DFT results

We ran PET-OMat-S (machine-learned potential) on the (010) surface of MgTe [Pmmn] (21.0 Å film) and found that its surface formation energy is 0.22 J m-2.
We ran HSE06 hybrid DFT on tetragonal CoMgB [P4/nmm, tetragonal] and found that its density of states within about 0.4 eV of the Fermi energy is 0.165 states/eV per atom.
In the lab, Cu2MnGeS4 (Pmn21) shows an ordered moment of 4.3 μB (for Mn, neutron diffraction). When Cu2MnGeS4 [Pmn21] is calculated with MS1, the maximum local spin moment is 4.348 μ_B.
When orthorhombic In<sub>2</sub>PtCu<sub>3</sub>Ce<sub>4</sub> [Amm2, orthorhombic] is calculated with PET-OMat-S (machine-learned potential), the polycrystalline transverse sound velocity is 1.745 km/s and the Debye temperature Θ<sub>D</sub> from the average sound velocity is 205.4 K.
When InSnBi [I4mm] is calculated with r2SCAN+SOC, the density of states within about 0.2 eV of the Fermi energy is 0.493 states/eV per atom and the ⟨v<sub>F</sub>⟩ is 9.928 10⁵ m/s.
We ran vdW-DF-cx on ScAg3AsPO8 [Cm] and found that its mean atomic volume is 12.8 Å³/atom.
We ran r2SCAN meta-GGA on orthorhombic Pt<sub>3</sub>Ru<sub>2</sub>Cr [Amm2, orthorhombic] and found that its mean atomic volume is 14.1 Å³/atom.
When the (100) surface of CdHg2S3 [Cmc21] (12.4 Å film) is calculated with HSE06 hybrid DFT, the valence band maximum below the vacuum level is 5.81 eV.
We ran AM05 on a Ge<sub>Al</sub> center in tetragonal AlCu<sub>2</sub>CaS<sub>4</sub> [I-42m, tetragonal] (sublattice concentration 1/4) and found that its density of states within about 0.4 eV of the Fermi energy is 0.347 states/eV per atom.
When a tetragonal Ga<sub>4</sub>Cu<sub>4</sub>Sr(101) slab [I4/m, tetragonal] (7.9 Å slab) is calculated with HISS, the theoretical E<sub>g</sub> is 0.00 eV.
When a Sn<sub>Sb</sub> center in tetragonal Al<sub>3</sub>GaSb<sub>4</sub> [I-42m, tetragonal] (sublattice concentration 1/20) is calculated with DFT-LDA (remark: doubtful: it includes the strain energy of another functional's geometry), the substitution energy is 0.98 eV.
When a neutral Ti vacancy (site 1 of 3) in Ti7VC4 [R3m] (24-atom cell) is calculated with r2SCAN meta-GGA, the mean radial displacement of the defect's first coordination shell (positive outward) is 0.062 angstrom and the largest displacement magnitude among host-lattice atoms is 0.097 angstrom.
We ran DFT (PBEsol) on rhombohedral Al<sub>2</sub>CuNi [R3m, rhombohedral] and found that its Debye temperature Θ<sub>D</sub> from the average sound velocity is 439.1 K.
We ran PBEsol+DMFT on tetragonal Al<sub>4</sub>Nb<sub>2</sub>Hf [I4/mmm, tetragonal] and found that its theoretical E<sub>g</sub> is 0.00 eV.
When a Ti<sub>W</sub> center in rhombohedral Mo<sub>2</sub>W<sub>2</sub>Ta [R-3m, rhombohedral] (sublattice concentration 1/14) is calculated with r2SCAN meta-GGA, the density of states within about 0.4 eV of the Fermi energy is 0.431 states/eV per atom.
We ran r2SCAN+D4 on a V<sub>Te</sub><sup>×</sup> center (site 2 of 4) in rhombohedral Cd<sub>6</sub>MgSe<sub>3</sub>Te<sub>4</sub> [R3m, rhombohedral] (42-site supercell) and found that its theoretical largest spacing between adjacent energy levels near the Fermi level is 0.972 eV and its theoretical energy gap between occupied and unoccupied states is 0.972 eV.
We ran HSE06 hybrid DFT on orthorhombic PdCs<sub>2</sub>TeSe [Pmc2<sub>1</sub>, orthorhombic] and found that its theoretical E<sub>g</sub> is 1.92 eV.
When triclinic TiZrMg<sub>4</sub>O<sub>8</sub> [P-1, triclinic] is calculated with DFT (PBEsol) (remark: doubtful), the electron effective mass is 3.05 m₀.
We ran r2SCAN meta-GGA on a Ba<sub>Ca</sub> center in rhombohedral TaCaAs<sub>2</sub> [R-3m, rhombohedral] (sublattice concentration 1/7) and found that its lattice parameter a is 3.805 angstrom, its unit-cell parameter c is 20.72 angstrom, its average distance from the dopant site to its 6 nearest neighbors is 3.063 angstrom and its volume change per atom is 2.613 %.
When an orthorhombic BiPd<sub>2</sub>Sr(100) slab [Pna2<sub>1</sub>, orthorhombic] (11.6 Å slab) is calculated with r2SCAN meta-GGA, the ⟨d<sub>NN</sub>⟩ is 2.817 angstrom, the slab thickness d between the centres of the outermost atoms is 10.71 angstrom and the shortest interatomic distance is 2.677 angstrom.
When cubic AuTi<sub>3</sub>C [Pm-3m, cubic] is calculated with r2SCAN+SOC, the density of states within about 0.4 eV of the Fermi energy is 0.592 states/eV per atom.
We ran r2SCAN meta-GGA on a trigonal NiRu(11-20) slab [P3m1, trigonal] (7.9 Å slab) and found that its E<sub>vac</sub> − E<sub>F</sub> is 4.48 eV.
When an orthorhombic SnGe<sub>2</sub>(001) slab [Imma, orthorhombic] (12.0 Å thick hydrogen-passivated film) is calculated with HSE06 hybrid DFT (remark: doubtful: it includes the strain energy of another functional's geometry), the surface energy referenced to the bulk and molecular H<sub>2</sub> is 0.587 J m-2.
We ran DFT (PBEsol) on hexagonal AgPdLa<sub>2</sub>Ge<sub>2</sub> [P-6m2, hexagonal] and found that its bulk modulus B is 83 GPa.
When tetragonal Zn<sub>6</sub>AuMn [P4/mmm, tetragonal] is calculated with DFT (PBEsol), the density of states within about 0.4 eV of the Fermi energy is 0.345 states/eV per atom, the spin polarisation near the Fermi level is -21.67 %, the arithmetic mean of the Voigt and Reuss shear moduli is 41.13 GPa, the Young's modulus (Voigt–Reuss–Hill average) is 110.3 GPa, the elastic constant C<sub>11</sub> is 171.0 GPa and the elastic constant C<sub>12</sub> is 69.78 GPa.
When NiCo4Fe5 (alloy, Im-3m) is measured, the saturation moment per atom is 2.126 μB (300 K, VSM saturation at room temperature). We ran TM on tetragonal NiCo<sub>4</sub>Fe<sub>5</sub> [P4/m, tetragonal] and found that its net magnetization is 2.16 Bohr magnetons per atom.
When Sr2SbBr [I41/amd] is calculated with DFT (PBEsol) (remark: without LO-TO splitting), the ω<sub>max</sub>(Γ) is 145 cm^-1.
When Cu substituting for Mg in karrooite (MgTi2O5) [Cmcm] (1 in 6) is calculated with r2SCAN meta-GGA, the lattice parameter a is 3.730 angstrom, the cell length b is 9.727 angstrom, the unit-cell parameter c is 10.02 angstrom, the average distance from the dopant site to its 6 nearest neighbors is 2.110 angstrom and the volume change per atom is 0.074 %.
We ran HSE12 on a tetragonal GaLaSrO<sub>4</sub>(100) slab [I4mm, tetragonal] (7.7 Å slab) (remark: doubtful: it includes the strain energy of another functional's geometry) and found that its surface formation energy is 1.09 J m-2.
We ran PET-OMat-S (machine-learned potential) on monoclinic Pb<sub>2</sub>SrTe<sub>2</sub>Se [C2, monoclinic] and found that its mean atomic volume is 34.4 Å³/atom.
When a two-dimensional (2D) nanosheet of rhombohedral InGeTe [R-3m, rhombohedral] (2-layer stack) is calculated with HSE06+D3(BJ), the theoretical min. direct gap is 0.437 eV.
We ran r2SCAN meta-GGA on monoclinic Ag2 Ba2 Se5 Th1 [C2/m] and found that its hole effective mass (harmonic mean over directions) is 0.578 m₀.